Simulation summary

| Formula | Symmetry | System | experimental value | Functional | Remark | Result |
|---|---|---|---|---|---|---|
| Si: silicon with 2 Pd and 1 H added, in charge state −1, structure 55b03f | - | - | - | Our DFT code (PBEsol) | - | energy relative to the starting structure 0.40 eV |
| 2H-S2Ta | - | - | - | rev-vdW-DF2 | - | interlayer sliding barrier 2.52 meV/Å² |
| N8Ti5Y2 | #2 | - | - | r²SCAN | - | D_calc 5.11 g/cm3; ΔE vs. competing phases 122 meV per atom; cohesive energy (E_coh) 6.40 eV/atom; total DOS at the Fermi energy 0.27 per eV per atom |
| EuLi2Te2 | #164 | - | - | r2SCAN+rVV10 | - | D_calc 5.07 g/cm3; ΔE vs. competing phases 9 meV per atom; cohesive energy (E_coh) 3.62 eV/atom |
| Al2O12RhV3 | #12 | - | - | r²SCAN | - | atomic volume 11.1 Å³ per atom |
| NOPa | #62 | - | - | r²SCAN | - | D_calc 11.46 g/cm3; cohesive energy (E_coh) 7.46 eV/atom |
| BPt2 | #194 | - | - | r2SCAN+rVV10 | - | net spin moment 0.00 μB per atom |
| B(C(F)F)Cl2 (T = 150 °C) | - | - | - | B3LYP-D3(BJ) | - | TS energy on the oxide surface 0.12 eV; reaction energy on the oxide surface -0.73 eV |
| HfO2: monoclinic HfO2 with 2 F and 1 N added, and 2 O removed, in charge state −1, structure 676e1d | - | - | - | Our DFT code (PBEsol) | - | energy relative to the starting structure 0.29 eV |
| IRu2Y2 | #187 | - | - | r²SCAN | the magnetic order is undecided | net spin moment 0.22 μB per atom |
| F6InLa | #11 | - | - | r²SCAN | - | E_f -3.62 eV/atom |
| matlockite-type BrCaH | - | - | - | r2SCAN+rVV10 | - | E_f -1.55 eV/atom |
| Al2MgS4 | #166 | - | Al2MgS4 (Pnma): optical gap 4.33 eV (at 13 K, by optical absorption, on a single crystal) | r²SCAN | - | calculated Eg (direct) 2.69 eV |
| +2.8%-strained Si(111) terminated with H, OH and SH in a 1:1:1 ratio | - | - | - | VASP (HSE06) | - | ionisation potential 5.10 eV; surface electron affinity 4.13 eV |
| Cu3MgScSe4 | #215 | - | - | r²SCAN | - | net spin moment 0.00 μB per atom |
| ZrI | R-3m | - | - | optB86b-vdW | - | D_calc 6.27 g/cm3; ΔE vs. competing phases 52 meV per atom; total DOS at the Fermi energy 0.20 per eV per atom |
| ZnAl3As4 | P63mc | - | - | r²SCAN | - | E_f -0.44 eV/atom |
| BaBiF6Rb | #143 | - | - | r²SCAN | - | net spin moment 0.00 μB per atom |
| Co3Sb4Th3 | #220 | - | - | r2SCAN+rVV10 | - | net spin moment 0.30 μB per atom |
| ⅔ CN + ⅓ As on the Si face of 3C-SiC(111) | - | - | - | VASP (PBE) | - | surface grafting energy 0.544 eV per site; ionisation potential 9.56 eV; surface electron affinity 8.21 eV |
| SiC: 4H-SiC with 2 N and 1 H added, and 3 C removed, in charge state +1, structure 0aa223 | - | - | - | Our DFT code (PBEsol) | - | energy relative to the starting structure -2.24 eV |
| zinc-doped CuGaSe2 with a dopant concentration of 10^20.7 cm⁻³, grown at 650 °C and a hydrogen partial pressure of 10^0 bar with anion and copper shares of 1 and 0.75 respectively | - | - | - | VASP (PBEsol) | a lower limit | common logarithm of the solubility per cubic centimeter 21.50 |
| CdO | Fm-3m | (100) surface | CdO (Fm-3m): mean surface energy 0.5 J/m² (rough surface enthalpy from heat of dissolution of powder, heat of solution calorimetry) | r²SCAN | - | surface energy γ 0.77 J m⁻² |
| Ga2O7Sc2Zn | #186 | - | - | r²SCAN | - | D_calc 5.05 g/cm3; ΔE vs. competing phases 42 meV per atom; cohesive energy (E_coh) 5.66 eV/atom |
| (103) CuNdOSe surface | #129 | - | - | r²SCAN | - | surface energy γ 0.76 J m⁻² |
| GeI2 | #59 | - | - | r2SCAN+D4 | - | net spin moment 0.00 μB per atom |
| CdO6P2 | #82 | gap: HSE06, wavelength: 589, thickness: 500 | - | an independent-particle absorption spectrum (r2SCAN, shifted to HSE06's gap) | - | calculated absorption onset relative to the band gap 0.25 eV; spread of the absorption onset energy E_onset between polarisations 0.04 eV; absorption coefficient at 589 nm 0.00 per μm; maximum theoretical power conversion efficiency (PCE) of a solar absorber layer 500 nm thick 0.0 %; n at 589 nm 1.58; birefringence at 589 nm 0.030 |
| GaAs:Be (N_Be = 10^18.2 cm⁻³, T_growth = 600 °C, anion share = 0.35) | - | - | - | HSE (33% exact exchange) with PBEsol spin-orbit shift | - | acceptor ionisation energy 0.0205 eV |
| LaNb2N4 | C2/m | - | - | r²SCAN | - | D_calc 6.28 g/cm3; ΔE vs. competing phases 85 meV per atom; cohesive energy (E_coh) 6.41 eV/atom; total DOS at the Fermi energy 0.30 per eV per atom |
| Si junction formed by a 0.0085 s drive-in at 1235 °C from a 35 nm layer with 5×10²⁰ cm⁻³ As into a background doping of 1×10¹⁷ cm⁻³ In | - | - | - | VASP (r2SCAN) with the Fermi model | - | advance of the dopant front during drive-in 6.16 nm; Rs 181 Ω/sq; junction steepness 0.703 nm/decade; surface concentration of electrically active dopant 18.4 10¹⁹ cm⁻³ |
| Cu on Cu(100), at 355 K and 0.3 ML/s | - | - | - | VASP (PBE) | - | terrace diffusion barrier 0.547 eV; common logarithm of the number of islands per square centimeter 12.66; uncovered seed fraction at 1 ML 28.6 %; atoms incorporated in the seed via site exchange 0.0 % |
| 1T-SnSe2 | P-3m1 | - | density 6.01 g/cm³ (trigonal) | optB86b-vdW | - | D_calc 5.84 g/cm3; ΔE vs. competing phases -19 meV per atom |